We ran DFT-PBEsol on STeZn2 [P-4m2, No. 115] and found that its mean atomic volume is 23.4 Å³/atom.
When CdTi [P4/nmm, No. 129] (+2% biaxial strain in the (001) plane) is calculated with PET-MAD-S 1.6 (machine-learned potential), the mean atomic volume is 19.1 Å³/atom. When unstrained CdTi (P4/nmm) is measured, the volume is 18.88 Å³/atom (diffraction).
When BGaNP [P3m1, No. 156] (+1.5% biaxial strain in the (0001) plane) is calculated with CHGNet 0.3.0 (machine-learned potential), the mean atomic volume is 12.6 Å³/atom.
When c-Si is calculated with GFN1-xTB (tight binding), the mean atomic volume is 22.0 Å³/atom. In experiments on it, the volume is 20.02 Å³/atom (diffraction).